Li3CaMnN3 (R-3)
functional: DFT-HSE06
calculated Eg^dir: 2.77 eV
lab value: band gap = 1.19 eV (powder, diffuse reflectance)